DFT results

With r²SCAN, we obtain for monoclinic Hf₁₀PdPt (space group C2/m, no. 12) a V/N of 20.7 Å3/atom. With LDA, we obtain for C17H22O5S (space group P1) (at 6 GPa) a hole eff. mass (directional harmonic avg.) of 2.698 mₑ. With r²SCAN, we obtain for cubic MoC (molybdenum monocarbide) (space group F4̄3m, no. 216) a V/N of 12.8 Å3/atom. With HSE, we obtain for rhombohedral PtS₇Sn₃Te (space group R3m, no. 160) a conduction-band effective mass of 0.49 mₑ. With GGA-PBEsol, we obtain for trigonal GeO₆PbS (space group P312, no. 149) an elastic constant C13 of 67.90 GPa, an elastic constant C33 of 169.6 GPa, an elastic constant C44 of 47.31 GPa, a polycrystalline Poisson's ratio ν (Hill average) of 0.300, a polycrystalline longitudinal sound velocity of 5.827 km/s and a transverse sound velocity vt of the polycrystalline aggregate of 3.113 km/s. Calculations on trigonal Mo₂Nb₄Ta₃ (space group P3̄m1, no. 164) with PET-OMat-S (machine-learned potential) yield a V/N of 17.7 Å3/atom. Calculations on PbMgSeTe (space group Pmn21) with SCAN yield a conduction-band effective mass of 0.28 mₑ. Calculations on SrCaMgPAs (space group Cmc21) with GGA-PBEsol yield a Hill-averaged shear modulus GH of 30.08 GPa, a polycrystalline Young's modulus (Hill) of 74.15 GPa, a polycrystalline Poisson's ratio ν (Hill average) of 0.233, a polycrystalline longitudinal sound velocity of 5.052 km/s and a transverse sound velocity vt of the polycrystalline aggregate of 2.982 km/s. Calculations on cubic Al₃Ga (space group Pm3̄m, no. 221) with GGA-PBEsol yield a bulk modulus B of 75 GPa. With r²SCAN, we obtain for orthorhombic Hf₅In₃ (space group Cmmm, no. 65) a ΔEf of -0.18 eV/atom. With LAK, we obtain for cubic CoV (space group Pm3̄m, no. 221) (uniaxially strained by -1% along [110]) a density of states within about 0.2 eV of the Fermi energy of 0.352 states/eV per atom, an avg. Fermi velocity vF of 2.682 10⁵ m/s, a spin polarisation in the vicinity of the Fermi level of 75.12 %, a maximum atom-resolved spin moment of 1.767 Bohr magnetons, a ΔE vs. the undeformed cell of 1.118 meV per atom and a uniaxial stress (tension positive) of -2.654 GPa. Calculations on rhombohedral CrF₆In (space group R3̄, no. 148) with HSE yield a maximum atom-resolved spin moment of 2.858 Bohr magnetons. Calculations on α-bismuth iron oxide (-1% (112̄0) biaxial strain) with GGA-PBEsol yield a conduction-band effective mass of 3.17 mₑ. With GGA-PBEsol, we obtain for trigonal Ba₃CaO₈Sn₂ (space group P3̄m1, no. 164) a conduction-band effective mass of 0.40 mₑ. Calculations on cubic FeGa₄Mn₄Ni₄Ru₃ (space group P4̄3m, no. 215) (uniaxially strained by -0.75% along [111]) with CHGNet 0.3.0 (machine-learned potential) yield a V/N of 12.7 Å3/atom. With r²SCAN, we obtain for cubic In₇Pd₃ (space group Im3̄m, no. 229) (uniaxially strained by -1.2% along [001]) (remark: doubtful) a density of states within about 0.4 eV of the Fermi energy of 0.270 states/eV per atom. Calculations on ZrRuSi (space group Pnma) with BEEF-vdW yield a density of states within about 0.4 eV of the Fermi energy of 0.528 states/eV per atom. When unstrained HgSe (F-43m) is measured, the refractive index is 3.46 (at 589 nm). With r2SCAN+rVV10, we obtain for cinnabar-type mercury(II) selenide (shear strain of +3.6% between the [112̄0] and [11̄00] directions) an optical absorption threshold at 10 per micron of 2.214 eV, a reflectance R at λ = 589 nm of 38.05 %, an index of refraction at 589 nm of 4.204, an Im(ñ) at 589 nm of 0.247, an index of refraction at 193 nm of 1.091 and an Im(ñ) at 193 nm of 1.717. With PET-OMat-S (machine-learned potential), we obtain for Ge3Si2C (space group Cm) (-1% biaxial strain in the (001) plane) a ΔE vs. the undeformed cell of 2.271 meV per atom and an average of the two in-plane principal stresses (tension taken as positive) of -1.979 GPa. Calculations on monoclinic Cu₄GeMg₂S₆Se₂Si (space group Cm, no. 8) with WC yield a theoretical direct gap Eg,dir of 0.818 eV. Calculations on trigonal Ba₃CaGe₂O₈ (space group P3̄m1, no. 164) with HLE17 (remark: doubtful) yield a hole eff. mass (directional harmonic avg.) of 3.892 mₑ. With GGA-PBEsol, we obtain for tetragonal Cr₂MoZn₁₂ (space group I4/m, no. 87) (with the lattice vectors of Cr₂MoAu₁₂) a spin polarisation in the vicinity of the Fermi level of -11.37 % and a maximum atom-resolved spin moment of 3.519 Bohr magnetons. With r²SCAN, we obtain for tetragonal As₄BeMgSi₂ (space group I4̄, no. 82) (-2% (001) biaxial strain) a conduction-band effective mass of 0.33 mₑ. With LDA, we obtain for orthorhombic F₃NS (space group Pnma, no. 62) (at 4 gigapascals) a theoretical bandgap energy of 3.63 eV. Calculations on tetragonal B₃In₂N₅ (space group I4̄m2, no. 119) with GGA-PBEsol (remark: doubtful) yield a hole eff. mass (directional harmonic avg.) of 0.404 mₑ. Calculations on tetragonal Hf₄MoN₄ (space group I4/m, no. 87) with r²SCAN yield a bulk modulus B of 257 GPa. With HSE, we obtain for rhombohedral Be₂Cd₃Se₄Te (space group R3m, no. 160) (uniaxially strained by +2% along [0001]) a cell length a of 4.072 Å, a cell length c of 52.95 Å, a density of 5.232 g/cm^3, a mean NN distance of 2.486 Å, a shortest Be–neighbor distance in the first coordination shell of 2.226 Å and a longest Be bond length in the first coordination shell of 2.445 Å. Calculations on orthorhombic Al₃GaP₂Sb₂ (space group Amm2, no. 38) (uniaxially strained by -1% along [001]) with HSE yield a theoretical bandgap energy of 1.13 eV. When CdI2 (P3m1) is measured, the volume is 35.47 Å³/atom (diffraction). With rVV10, we obtain for rhombohedral CdI₂ (cadmium diiodide) (space group R3̄m, no. 166) a V/N of 36.6 Å3/atom. Calculations on orthorhombic CaZrO₃ (calcium zirconium trioxide) (space group Cmcm, no. 63) (with the lattice vectors of SrZrO₃) with HSE06@PBE yield a theoretical bandgap energy of 5.43 eV. Calculations on monoclinic O₈ScTa₂V (space group P2, no. 3) with LDA yield a density of states within about 0.4 eV of the Fermi energy of 0.313 states/eV per atom, a spin polarisation in the vicinity of the Fermi level of 99.94 % and a maximum atom-resolved spin moment of 1.701 Bohr magnetons. Calculations on orthorhombic N₆TaTiZr₄ (space group Amm2, no. 38) (-1% (100) biaxial strain) with PET-MAD-S 1.6 (machine-learned potential) yield a V/N of 11.2 Å3/atom.